Cd3ZnSTe3 (R3m) was studied in PBEsol (remark: doubtful: the gap is so narrow that the bands may be inverted), where its electron effective mass m* equals 0.06 m_0.

Within PBEsol, InTlSeCl6 (I-4) (uniaxial [001] strain of -1.6%) is found to have a strain energy of 0.381 meV/atom and a tension-positive uniaxial stress of -0.297 GPa.

Within HSE06, Cu2ScSi2 (I4/mmm) is found to have a mean density of states in a window of roughly ±0.2 eV centred on EF of 0.171 states/eV per atom.

Sr2CaNi3Si6 (C2/m) was studied in rVV10, where its mean density of states in a window of roughly ±0.4 eV centred on EF equals 0.355 states/eV per atom.

Within MACE-MPA-0 (machine-learned potential), GaCuCl4 (I-4) (-2% (001) biaxial strain) (remark: doubtful: it relaxed to a cell whose proportions differ from the given one's by over 8%) is found to have a volume per atom of 28.6 Å^3/atom. Experimentally, unstrained GaCuCl4 (P-42c) has a volume of 24.90 Å³/atom (288 K, diffraction).

Within r²SCAN, In4N2PAs (Pm) (+6.75% shear, axes [010] and [001]) is found to have a mean density of states in a window of roughly ±0.2 eV centred on EF of 0.114 states/eV per atom, a strain energy of 9.451 meV/atom and a shear stress component of 2.134 GPa.

Hg2Zn4S3Se3 (P3m1) was studied in HSE06, where its E_form equals -0.68 eV atom⁻¹.

CuIr7 (Fm-3m) (with the lattice vectors of Pt7Cu) was studied in r²SCAN, where its λe-ph equals 0.830 and its electronic mean free path at T = 300 K equals 2.770 nm.

Within r²SCAN, InB3N4 (P-43m) (+1% biaxial strain in the (111) plane) is found to have a cell parameter a of 4.029 Å, a theoretical density of 5.160 g/cm^3, a mean nearest-neighbour (NN) spacing of 1.698 Å, a d_min(In–first shell) of 1.975 Å, a longest In–neighbour distance in the first coordination sphere of 1.977 Å and a strain component in the direction normal to (111) of -0.687 %.

Within PBEsol, GaCuC4P3N (R3m) (remark: doubtful: it relaxed to a cell whose proportions differ from the given one's by over 8%) is found to have a directional harmonic mean hole mass ⟨1/mh*⟩⁻¹ of 2.112 m_0, a G_VRH of 3.79 GPa, a polycrystalline Young's modulus (Hill) of 10.46 GPa, an ω_max(Γ) of the simulation cell of 2254 1/cm, an energy relative to the composition-weighted average of CuGaC4N4 and CuGaC4P4 in their P-43m forms of -28.13 meV/atom and a Poisson's ratio (Hill) of 0.379.

hexagonal diamond elemental silicon (-1.5% (10-10) biaxial strain) was studied in r²SCAN, where its lowest q = 0 optical phonon frequency ν_opt (minus sign if imaginary) equals 100.0 1/cm, its average lattice thermal conductivity at 300 K equals 131.1 W/mK, its lattice thermal conductivity κ⊥ (normal to c) at 300 K equals 136.3 W/mK, its κph ∥ c at 300 K equals 120.5 W/mK and its average κL at 300 K (isotopically pure) equals 138.4 W/mK. Experiment gives unstrained Si (Fd-3m) a thermal conductivity of 150 W/(m K) (bulk). Experiment gives unstrained Si (diamond cubic, Fd-3m) a thermal conductivity of 150 W/(m K) (300 K). Experiment gives unstrained Si (diamond, Fd-3m) a thermal conductivity of 1.5 W/(cm K).

Within PBEsol, AgK4RbSb2 (R-3m) is found to have a directional harmonic mean hole mass ⟨1/mh*⟩⁻¹ of 0.788 m_0, a G_VRH of 6.21 GPa, a polycrystalline Young's modulus (Hill) of 16.56 GPa, an elastic modulus C11 of 31.77 GPa and an elastic modulus C12 of 12.58 GPa.

Ga2TeS (C2/m) was studied in SCAN+rVV10, where its electron effective mass m* equals 0.30 m_0.

Mo3HfN4 (Pm-3m) (with the lattice vectors of HfTi3N4) was studied in SOGGA, where its mean density of states in a window of roughly ±0.2 eV centred on EF equals 0.675 states/eV per atom.

Within PET-OMat-S (machine-learned potential), BeLi2Si (F-43m) (remark: without LO-TO splitting) is found to have a highest Γ-point phonon frequency of 467 1/cm.

Mg4SrO5 (C2/m) was studied in r²SCAN, where its theoretical density equals 3.908 g/cm^3, its mean nearest-neighbour (NN) spacing equals 2.108 Å, its cell parameter a equals 10.15 Å, its b equals 3.061 Å, its lattice parameter c equals 8.055 Å and its lattice angle β of the conventional cell equals 115.9 °.

Within LDA, AlGaTe2 (P-6m2) is found to have a G_VRH of 17.20 GPa, a polycrystalline Young's modulus (Hill) of 42.56 GPa, an elastic modulus C11 of 76.96 GPa, an elastic modulus C12 of 21.91 GPa and an elastic modulus C13 of 11.18 GPa.

Within PBEsol, α-cristobalite GeO2 (P41212) is found to have a total (electronic + ionic) dielectric constant of 5.7. In the lab, GeO2 (phase not stated) shows a static permittivity of 7.44 (in the basal plane, 298 K, infrared).

Within WC, SnAl3Ru4 (Im-3m) is found to have a mean density of states in a window of roughly ±0.4 eV centred on EF of 0.693 states/eV per atom.

Within MACE-MPA-0 (machine-learned potential), Ag3Si (P63/mmc) is found to have a volume per atom of 17.0 Å^3/atom.

TaSrP2O8 (C2/m) (with the lattice vectors of SrVP2O8) was studied in TASK, where its mean density of states in a window of roughly ±0.4 eV centred on EF equals 0.226 states/eV per atom.

Within Tersoff (force field), SC16 gallium monoarsenide (uniaxial [001] strain of +2%) is found to have a volume per atom of 20.7 Å^3/atom. Measurements on unstrained GaAs (F-43m) find a volume of 22.59 Å³/atom (diffraction).

Within r²SCAN, Sn3GeO8 (P-4m2) (+2% biaxial strain in the (110) plane, other dimensions held) is found to have a mean nearest-neighbour (NN) spacing of 2.004 Å, a d_min(Sn–first shell) of 2.059 Å and a longest Sn–neighbour distance in the first coordination sphere of 2.120 Å.

Hf2O (P-3m1) (with the lattice vectors of Ti2O) was studied in HISS, where its mean density of states in a window of roughly ±0.2 eV centred on EF equals 0.147 states/eV per atom.

tungsten diarsenide (WAs2) (C2/m) (-1% (001) biaxial strain) was studied in r²SCAN, where its cell parameter a equals 8.981 Å, its b equals 3.315 Å, its lattice parameter c equals 7.741 Å, its theoretical density equals 11.01 g/cm^3, its mean nearest-neighbour (NN) spacing equals 2.526 Å and its d_min(As–first shell) equals 2.407 Å. As measured, WAs2 (C2/m) has a = 9.085, b = 3.318, c = 7.69 Å (powder, X-ray diffraction, on the paper's own axes).

Within PBEsol, Co4WMoHf6 (I4/mmm) (with the lattice vectors of Al6MoWCo4) is found to have a lowest q = 0 optical phonon frequency ν_opt (minus sign if imaginary) of 70.15 1/cm.

Cu4PdZr (F-43m) was studied in HSE06 (remark: without LO-TO splitting), where its highest Γ-point phonon frequency equals 330 1/cm.

PdMgSrGe2 (I-4m2) (+1.5% shear, axes [100] and [001]) was studied in SCAN, where its mean density of states in a window of roughly ±0.2 eV centred on EF equals 0.323 states/eV per atom.

V4Zr4SiGe3 (I4mm) was studied in r²SCAN, where its E_form equals -0.77 eV atom⁻¹.

Within vdW-DF-cx, Pb3MgS4 (P3m1) is found to have a lowest q = 0 optical phonon frequency ν_opt (minus sign if imaginary) of -29.52 1/cm.

Within HSE06, YGeS (P4/nmm) is found to have a K0 of 85 GPa.

Within PBEsol, SnMnSrSb (Cmcm) is found to have a magnetic moment per atom of 0.68 μB per atom.